First-principles data

HSE06 run on AlSb24As7S48 (space group Cm) finished: calculated VBM–CBM gap = 1.99 eV
r2SCAN run on CaSrNaSi4O10F (space group P-1) finished: calculated VBM–CBM gap = 5.53 eV
GW (G0W0@r²SCAN) run on Nd2TeS2 (space group P-3m1), start: r²SCAN (remark: 4f levels left out) finished: calculated VBM–CBM gap = 2.91 eV
HSEsol run on Cs7CaPd4I24 (space group Cm) finished: calculated VBM–CBM gap = 0.00 eV
HSEsol run on cubic double perovskite AlAgCs2Br6 finished: calculated VBM–CBM gap = 2.37 eV
r²SCAN+rVV10 run on CsGaS2-mC16 (space group C2/c) finished: calculated VBM–CBM gap = 3.74 eV
HSE06 run on LaKO2 (space group R-3m) finished: calculated VBM–CBM gap = 5.23 eV
HSE06 run on BaSiN2 (space group Cmce) finished: calculated VBM–CBM gap = 4.14 eV [lab value: optical gap = 4.1 eV (roughly, at an unstated temperature)]
HSE06+D3 run on L-SbOF finished: calculated VBM–CBM gap = 4.22 eV
r2SCAN run on Y4N3 (space group C2/m) finished: calculated VBM–CBM gap = 0.00 eV
DD-r²SCANH with spin-orbit coupling run on Lu4Ba3O9 (space group R3) finished: calculated VBM–CBM gap = 6.05 eV [lab value: band gap = 5.64 eV (powder, diffuse reflectance)]
G0W0 with spin-orbit coupling run on cubic Rb2Te finished: calculated VBM–CBM gap = 3.49 eV [lab value: Rb2Te (phase not stated): band gap = 3.3 eV]
DD-RSH-CAM with spin-orbit coupling run on Al2ZnGeN4 (space group I-42m) finished: calculated VBM–CBM gap = 4.91 eV
HSE06 run on Ag2CdGeTe3Se (space group P1) finished: calculated VBM–CBM gap = 0.87 eV
HSE06 run on Cd3Pt(H2PO3)8·4H2O (space group P1) finished: calculated VBM–CBM gap = 3.30 eV
r2SCAN run on Co2Sn3Se3 (space group R-3) finished: calculated VBM–CBM gap = 0.65 eV
r2SCAN run on Ir3MnDy2 (space group P63/mmc) (remark: 4f levels left out) finished: calculated VBM–CBM gap = 0.00 eV
HSE06 run on W2HfO8 (space group P213) finished: calculated VBM–CBM gap = 5.46 eV
HSE06 run on InCdAsS (space group Pmn21) finished: calculated VBM–CBM gap = 0.85 eV
HSE06 run on Tl2Ti3SnP6O24 (space group R3) finished: calculated VBM–CBM gap = 4.18 eV
HSE06+D3 run on CdAg2SiTe4 (space group I-42m) finished: calculated VBM–CBM gap = 1.25 eV
r2SCAN run on Cu3Mg2Y3 (space group P63/mcm) finished: calculated VBM–CBM gap = 0.00 eV
HSE06 run on AgPt2Se3 (space group P-3m1) finished: calculated VBM–CBM gap = 0.56 eV
HSE06 run on Sr16Ge15NbO48 (space group Fm-3m) finished: calculated VBM–CBM gap = 0.00 eV
HSE06 run on ZrY2O5 (space group Cmc21) finished: calculated VBM–CBM gap = 6.16 eV
HSE06 run on LuLa3Se6 (space group Pnnm) finished: calculated VBM–CBM gap = 1.07 eV [lab value: band gap = 1.26 eV (powder, diffuse reflectance)]
HSE06 run on LiZn2AlSe4 (space group I-42m) finished: calculated VBM–CBM gap = 3.10 eV
r²SCANh run on Ti8CdCa7Te8O48 (space group P312) finished: calculated VBM–CBM gap = 4.01 eV
r²SCANh run on FeNdO3 perovskite (remark: 4f levels left out) finished: calculated VBM–CBM gap = 3.08 eV [lab value: optical gap = 2.06 eV (orthorhombic)]
DD-r²SCANH with spin-orbit coupling run on Mg8Zn3GeTe12 (space group P1) finished: calculated VBM–CBM gap = 2.37 eV
r²SCAN+rVV10 run on ilmenite TiCdO3 (space group R-3) finished: calculated VBM–CBM gap = 3.52 eV [lab value: TiCdO3 (R-3): band gap = 4.03 eV (film, 174.85 nm, UV-Vis transmission)]
HSE06 run on HfTeO5 (space group Cc) finished: calculated VBM–CBM gap = 3.07 eV